At the HSE06 level, the (110) face of MgSc2Fe in No. 123 (slab thickness = 6.6 Å) shows a calculated band-gap energy of 0.00 eV.

According to HISS, LaVO4 (lanthanum vanadate) in No. 125 has a calculated band-gap energy of 4.84 eV. In experiments on LaVO4 (monoclinic monazite, P21/c), the band gap is 3.4 eV (powder, 300 K, diffuse reflectance).

At the PBEsol+DMFT level, the (110) face of VSnO4 in No. 109 (slab thickness = 4.6 Å) shows a calculated band-gap energy of 0.00 eV.

At the HSE06 level, CaIrAl3Ga3 in No. 99 shows a calculated band-gap energy of 0.00 eV.

At the HSE06 level, the (110) surface of NbMo8 in I4/mmm (6.7 Å film) shows a calculated band-gap energy of 0.00 eV.

At the HSE06 level, Sn2NiF6 in P-3 shows a calculated band-gap energy of 4.58 eV.

According to PBEsol, the (11-20) surface of BaNbRhO6 in P312 (10.5 Å film) (remark: doubtful: the gap is so narrow that the bands may be crossed or inverted) has a calculated band-gap energy of 0.09 eV.

According to rev-vdW-DF2, Au4Ag3In2 in No. 12 has a calculated band-gap energy of 0.00 eV.

At the PBEsol+SOC level, FeCo4Al5 in No. 123 shows a calculated band-gap energy of 0.00 eV.

At the HSE06+D3 level, AgAuCl4 (silver tetrachloroaurate) in No. 15 shows a calculated band-gap energy of 2.14 eV.

At the LDA level, a slab cut parallel to the (110) plane of CuGaTe2 (copper gallium telluride) (approximately 8 Å thick, with S on the outermost Te sites) shows a calculated band-gap energy of 0.97 eV.

At the HISS+SOC level, the (110) face of wurtzite-derived Mg2SbN3 (slab thickness = 10.2 Å) shows a calculated band-gap energy of 2.99 eV.

According to PBEsol, ScFeSi in No. 139 has a calculated band-gap energy of 0.00 eV.

At the optPBE-vdW level, a slab cut parallel to the (010) plane of MgCdZn3Te5 (thickness ≈ 9 Å, indices referred to the ordered cell, Se substituted for the outermost Te) shows a calculated band-gap energy of 1.58 eV.

According to HSE06, a slab cut parallel to the (100) plane of HgZnSe2 (~11 Å thick ({10-10} of the parent hexagonal lattice), outermost Se replaced by Te) has a calculated band-gap energy of 1.25 eV.

At the HSE06 level, Sc6O5 in No. 12 shows a calculated band-gap energy of 0.00 eV.